| compound | symmetry | system | functional | remark | result | lab value |
|---|---|---|---|---|---|---|
| Ga₂SeS | - | sheet, in-plane strain: +3%, biaxial | GGA-PBE | - | theoretical lowest direct bandgap 1.560 eV | - |
| AlInN₂ | Cm | lattice fixed to that of InGaN₂ | GGA-PBEsol | - | theoretical lowest direct bandgap 0.872 eV | Al0.5In0.5N (alloy, wurtzite, P63mc): optical gap = 2.56 eV (film, sputtered on sapphire, degenerate n-type 10^20-10^21 cm-3, Burstein-Moss shifted) |
| BAl2N3 | P3m1 | at 6 GPa | HSE06@PBE | - | theoretical lowest direct bandgap 5.453 eV | - |
| W₂SeTe₃ | P3m1 | - | HSE06@PBE | - | theoretical lowest direct bandgap 1.339 eV | - |
| W₄S₃Se₅ | P3m1 | biaxial ε_∥ = -1%, (0001) plane | PBE+D3(BJ) | - | theoretical lowest direct bandgap 1.209 eV | - |
| BaPbSn₂O₆ | P4/mmm | +0.8% uniaxial deformation along [110] | r²SCAN | - | theoretical lowest direct bandgap 2.545 eV | - |
| MgPbZn₄S₆ | R3m | - | GGA-PBEsol | - | theoretical lowest direct bandgap 1.321 eV | - |
| CdAs2O6 | P-31m | +1.5% biaxial strain in the (0001) plane | HSE06@PBE | - | theoretical lowest direct bandgap 3.866 eV | - |
| scheelite-type RbReO₄ | - | - | HSE06@PBE | - | theoretical lowest direct bandgap 6.001 eV | - |
| Li2BeSiO4 | Pc | +2.25% uniaxial strain along [010] | HSE06@PBE | - | theoretical lowest direct bandgap 8.096 eV | - |
| w-BN | P6₃mc | - | GW (G0W0 from PBE) | - | theoretical lowest direct bandgap 10.34 eV | BN (hexagonal (layered), P63/mmc): smallest direct gap = 6.42 eV (film, 300 K, photocurrent excitation spectroscopy) |
| Sn3S5Se | P3m1 | +3% uniaxial strain along [0001], other dimensions held | HSE06@PBE | - | theoretical lowest direct bandgap 1.926 eV | - |
| SnPSe₃ | P2₁/c | -1% uniaxial deformation along [100] | HSEsol | - | theoretical lowest direct bandgap 2.028 eV | unstrained SnPSe3 (P21/c): band gap = 1.73 eV (single crystal) |
| MgCdZn₂Se₄ | Pm | - | GLLB-SC | - | theoretical lowest direct bandgap 2.155 eV | - |
| PbSi₄C₅ | R3m | - | r²SCAN | - | theoretical lowest direct bandgap 1.173 eV | - |
| MnPS3 | C2/m | +0.8% biaxial strain in the (001) plane | HSE06 | - | theoretical lowest direct bandgap 2.875 eV; largest local spin magnetic moment μ_spin 4.452 μB | unstrained MnPS3 (C2/m): ordered moment = 4.43 μB (for Mn, by neutron diffraction); unstrained MnPS3 (monoclinic, C2/m): band gap = 3.0 eV |
| Al₃BN₄ | Pm | - | GGA-PBEsol | - | theoretical lowest direct bandgap 4.251 eV | - |
| alpha-quartz GeO₂ | - | - | LDA | - | theoretical lowest direct bandgap 3.466 eV | band gap = 6.6 eV (hexagonal, quartz type) |
| Zn₃S₂Se | Cc | - | WC | - | theoretical lowest direct bandgap 2.230 eV | - |
| Ruddlesden-Popper Sr₂ZrO₄ | - | - | r²SCAN | - | theoretical lowest direct bandgap 3.881 eV | - |
| BaSrZr₂O₆ | R3m | - | HSE06 | - | theoretical lowest direct bandgap 4.892 eV | - |
| Hf₃TiS₈ | P4̄m2 | - | HSE06 | - | theoretical lowest direct bandgap 1.220 eV | - |
| Ge₃Si₃N₈ | P6̄ | - | GGA-PBEsol | - | theoretical lowest direct bandgap 3.156 eV | - |
| TiO₂ | P3₁21 | biaxial ε_∥ = -2%, (0001) plane | GFN1-xTB (tight binding) | doubtful | theoretical lowest direct bandgap 3.210 eV | unstrained TiO2 (anatase, I41/amd): smallest direct gap = 3.5 eV |
| ScTaO₄ | Cmmm | - | GGA-PBE | - | theoretical lowest direct bandgap 2.639 eV | - |
| Rb2PdCl4 | P4/mmm | - | PBE0 | - | theoretical lowest direct bandgap 3.915 eV | - |
| B2 CsI | - | 4 GPa | GGA-PBEsol | - | theoretical lowest direct bandgap 3.806 eV | CsI (Pm-3m) at ambient pressure: band gap = 6.4 eV (host lattice of activated phosphor) |
| CsInOS | Pmm2 | at 4.5 GPa | HSE06@PBE | - | theoretical lowest direct bandgap 1.680 eV | - |
| Bi2Te2S | R3m | - | LDA | - | theoretical lowest direct bandgap 0.520 eV | Bi2Te2S (R-3m): band gap = 0.22 eV (polycrystal, from the Seebeck coefficient against temperature) |
| In₂GaAl₄As₇ | Imm2 | lattice fixed to that of In₂GaAl₄P₇ | GGA-PBE | - | theoretical lowest direct bandgap 0.966 eV | - |
| Ba₂ZrPbO₆ | P4/mmm | -3% uniaxial deformation along [001] | PBE0@PBE | - | theoretical lowest direct bandgap 3.423 eV | - |
| GaAlInP₃ | P3m1 | - | r²SCAN | - | theoretical lowest direct bandgap 1.512 eV | - |